First-principles data

Task: estimate the r2SCAN meta-GGA result for orthorhombic Sr2Ni2GeP [Aem2].
Answer: G-modulus 33 GPa and Young's modulus 86 GPa

Task: estimate the r2SCAN+U result for a trigonal Sr2Ca3V3O13(0001) slab [P-3].
Answer: energy of adsorption Ead of H bound to an anion 0.43 eV

Q: What does an estimate of Ce³⁺'s light (r2SCAN+U ΔSCF and a learned potential's force constants) give for orthorhombic Ba5(BO3)3Br [C222_1]?
A: The estimated ΔE_Stokes(Ce³⁺) is 0.49 eV and the est. emission FWHM per band (Ce³⁺ doublet, 300 K) is 278 meV.

Q: What does r2SCAN meta-GGA give for monoclinic Tb4Ga13 [P2/m]?
A: The cell volume per atom is 20.1 Å³/atom.

Q: What does r2SCAN+rVV10 give for triclinic BC18OF15 [P-1]?
A: The D_calc is 2.17 g/cc, the energy relative to the most stable decomposition products is 417 meV atom⁻¹ and the cohesive energy is 5.47 eV per atom.

Task: estimate the r2SCAN meta-GGA result for a hexagonal W4Pt2C3(0001) slab [P6_3/mmc].
Answer: work function Φ 4.91 eV

Q: What does r2SCAN meta-GGA give for a monoclinic Cu5SiAsS7(101) slab [P2_1]?
A: The specific surface energy is 0.26 J/m2.

Task: estimate the HSE06 hybrid DFT result for trigonal SrIr2O6 [P-31m].
Answer: cell volume per atom 14.0 Å³/atom

Task: estimate the r2SCAN meta-GGA result for monoclinic AcWO4Cl [P2_1/c].
Answer: G-modulus 29 GPa and Young's modulus 77 GPa

Q: What does r2SCAN+U give for triclinic La4Mo3O12 [P-1]?
A: The B0 is 159 GPa.

Task: estimate the r2SCAN+rVV10 result for orthorhombic BaPbS2 [Amm2].
Answer: G-modulus 25 GPa and Young's modulus 62 GPa

Task: estimate the r2SCAN meta-GGA result for orthorhombic ZnGa2P2S [Pmn2_1].
Answer: formation energy from the elements -0.66 eV per atom

Task: estimate the r2SCAN meta-GGA result for orthorhombic HgBeF4 [Ama2].
Answer: hole self-trapping energy 1.16 eV and hole polaron level depth (ε_pol − E_VBM) 2.83 eV

Q: What does r2SCAN+rVV10 give for a tetragonal K2Mg7Sn2As8(001) slab [P-4m2]?
A: The valence band maximum below the vacuum level is 1.79 eV.

Task: estimate the r2SCAN+rVV10 result for Zn3OF4 [P-4m2].
Answer: D_calc 4.21 g/cc, energy relative to the most stable decomposition products 192 meV atom⁻¹ and cohesive energy 3.59 eV per atom

Q: What does HSE06 hybrid DFT give for trigonal calcium iodide (CaI2) [P-3m1]?
A: The theoretical band-gap energy is 4.55 eV.
Experimentally, it has a band gap of 6.0 eV.

Task: estimate the r2SCAN meta-GGA result for monoclinic Y5Ir2O12 [C2/m].
Answer: cell volume per atom 13.2 Å³/atom

Q: What does r2SCAN meta-GGA give for the (132) surface of CaAl3 [Cmcm]?
A: The specific surface energy is 0.78 J/m2.

Task: estimate the r2SCAN meta-GGA result for triclinic Cs2RuIr3SiAs3 [P1].
Answer: D_calc 8.17 g/cc, cohesive energy 4.79 eV per atom and electronic density of states at the Fermi level N(EF) 0.16 per eV per atom

Q: What does r2SCAN meta-GGA give for RbTlCa2Re2O10 [P4/nmm]?
A: The G-modulus is 9 GPa and the Young's modulus is 26 GPa.

Task: estimate the HSE06 hybrid DFT result for monoclinic TiGe3O8 [C2].
Answer: magnetic moment per atom 0.00 μB/atom

Task: estimate the HSE06+D3 result for Ca5SnS6 [P-3m1].
Answer: theoretical smallest direct gap 2.57 eV, theoretical energy gap including spin-orbit interaction 2.20 eV, D_calc 3.16 g/cc and energy relative to the most stable decomposition products 34 meV atom⁻¹

Task: estimate the DD-r2SCANH result for rhombohedral Li4MgO3 [R-3m].
Answer: minimum direct energy gap less the fundamental gap with the dielectric-dependent hybrid DD-r²SCANH 0.00 eV

Task: estimate the r2SCAN meta-GGA result for the neutral point defect V_Cu in tetragonal Cu8Ni4Fe3AlS16 [P-4] (under copper-rich conditions).
Answer: defect formation energy 1.13 eV

Q: What does HSE06 hybrid DFT give for NaSr4Cu2Si2Cl3 [R-3m]?
A: The theoretical band-gap energy is 0.00 eV.

Task: estimate the r2SCAN meta-GGA result for MnScN2 [C2/m].
Answer: magnetic moment per atom 0.00 μB/atom

Task: estimate the derived from HSE06, and from the study of self-trapping (r2SCAN, with the carrier's self-interaction removed), with any spin-orbit correction result for CuGaCl4 [I-4].
Answer: theoretical band gap (including any spin-orbit correction) minus the self-trapped hole level depth 3.07 eV

Q: What does r2SCAN meta-GGA give for TaV4S8 [Cm]?
A: The G-modulus is 43 GPa and the Young's modulus is 99 GPa.

Task: estimate the HSE06 hybrid DFT result for chalcopyrite silver gallium sulfide [I-42d].
Answer: theoretical band-gap energy 2.29 eV
In the lab, AgGaS2 (I-42d) shows a band gap of 2.73 eV.

Q: What does r2SCAN meta-GGA give for Zn3ScN3 [P-3m1]?
A: The cell volume per atom is 11.5 Å³/atom.

Task: estimate the r2SCAN meta-GGA result for orthorhombic Sc2Ti5O13 [Cmcm].
Answer: magnetic moment per atom 0.00 μB/atom

Q: What does derived from HSE06, and from the study of doping limits (r2SCAN, against HSE06's band edges) give for monoclinic Mg2PtO4 [Cm]?
A: The Fermi energy range ΔEF between the two doping limits is 0.78 eV.